DFT results

Within r2SCAN, barium nickel palladium arsenide (BaNiPdAs2) (I-4m2, #119) is found to have an imaginary part of the interband dielectric function at 0.5 eV of 35, an imaginary part of the interband dielectric function at 0.75 eV of 30, an imaginary part of the interband dielectric function at 1 eV of 14, an imaginary part of the interband dielectric function at 1.25 eV of 9.2, an imaginary part of the interband dielectric function at 1.5 eV of 9.5 and an imaginary part of the interband dielectric function at 2 eV of 5.4.

Within r2SCAN+U, sodium lanthanum neptunium oxide (NaLa2NpO6) (P2_1/c, #14) is found to have an absolute difference between majority- and minority-spin VBM energies of 1.47 eV and a CBM offset between the two spin channels of 0.52 eV.

Within r2SCAN, Ca2MnPt3Ge4 (P-4m2) is found to have a G of 31.1 GPa, an elastic modulus of 84.9 GPa, a Poisson coefficient of 0.37, a ρ of 8.93 g/cm³, a B of 104 GPa and a universal elastic anisotropy index of 0.53.

Within r2SCAN, Sr7GeN6 (Pbcn, #60) is found to have an average Bader volume of Sr of 18.8 Å³, an average Bader volume of Ge of 9.9 Å³ and an average Bader volume of N of 20.2 Å³.

Within r2SCAN, rhodium zinc germanide (Rh3Zn2Ge) (Cmmm, #65) (remark: metallic, and in good metals electrons carry most of the heat) is found to have a B/G ratio of 2.41, a longitudinal speed of sound of 5.47 km s⁻¹, a transverse sound velocity of 2.83 km s⁻¹, an average acoustic velocity of 3.17 km s⁻¹, a TD of 397 K and a κL,min of 1.1 W m-1 K-1.

Within r2SCAN+U, calcium tantalum vanadium oxide (Ca2TaVO6) (P2_1/c, #14) is found to have an average Bader volume of Ca of 11.4 Å³, an average Bader volume of Ta of 8.8 Å³, an average Bader volume of V of 7.8 Å³ and an average Bader volume of O of 12.9 Å³.

Cu3Au4Ga intermetallic (Pmma, #51) was studied in r2SCAN, where its total DOS at the Fermi energy calculated with SOC equals 0.28 per eV per atom.

Within r2SCAN + SOC, potassium scandium zirconium sulfide (K2Sc2ZrS6) (C2/m, #12) is found to have a band gap Eg including spin-orbit coupling (r2SCAN) of 1.83 eV.

Within r2SCAN, Ba2Pt4AgZn3 intermetallic (P-4m2, #115) is found to have a wavelength at the reflectance minimum of 480 nm and a R_min at the reflectivity dip of 42 %.

Within r2SCAN+rVV10, CePrBr5 (P21/m) is found to have an electron effective mass me* along the b direction of 5.9 m₀ and an electron effective mass me* along the a direction of 15 m₀.

Within r2SCAN+rVV10, Cs5Au2HCl (Cmcm, #63) is found to have an abs(CQ) for Cl of 1.74 MHz and a max. NQR freq. (Cl) of 0.872 MHz.

TaNi4 intermetallic (I4/m, #87) was studied in r2SCAN, where its net magnetization equals 0.07 μ_B/atom.

Sc4MgRh5 intermetallic (P4/mmm, #123) was studied in r2SCAN, where its wavelength at the reflectance minimum equals 400 nm and its R_min at the reflectivity dip equals 30 %.

Within r2SCAN, MgF2 (Imma) is found to have an electric field gradient Vzz at Mg of -0.74 ×10²¹ V/m², a quadrupole asymmetry parameter for magnesium of 0.25, an abs(CQ) for Mg of 3.56 MHz and a max. NQR freq. (Mg) of 1.05 MHz. When MgF2 (P42/mnm) is measured, the field gradient asymmetry is 0.32 (for Mg, at the Mg site, by nuclear magnetic resonance, on a powder) and the quadrupole coupling is 3.51 MHz (for Mg, for ²⁵Mg, by nuclear magnetic resonance, on a powder).

C11H7Cl2NS (P2_1, #4) was studied in r2SCAN+rVV10, where its stiffness matrix element C11 equals 23.0 GPa, its stiffness matrix element C12 equals 6.5 GPa, its stiffness matrix element C13 equals 10.1 GPa, its stiffness matrix element C22 equals 14.9 GPa, its stiffness matrix element C23 equals 10.6 GPa and its stiffness matrix element C33 equals 18.8 GPa.

Within r2SCAN, Ca2AlVO6 (P21/c) is found to have an abs(CQ) for Al of 0.293 MHz, a max. NQR freq. (Al) of 0.080 MHz, an electric field gradient Vzz at V of -0.33 ×10²¹ V/m², a quadrupole asymmetry parameter for vanadium of 0.71, an abs(CQ) for V of 0.414 MHz and a max. NQR freq. (V) of 0.084 MHz.